When Zn2As2O7 (C2/m) (uniaxial [010] strain of +1%) is calculated with PBE, the volume is 12.5 Å^3/atom. Measurements on unstrained Zn2As2O7 (C2/c) find a volume of 12.13 Å³/atom (240 K, diffraction).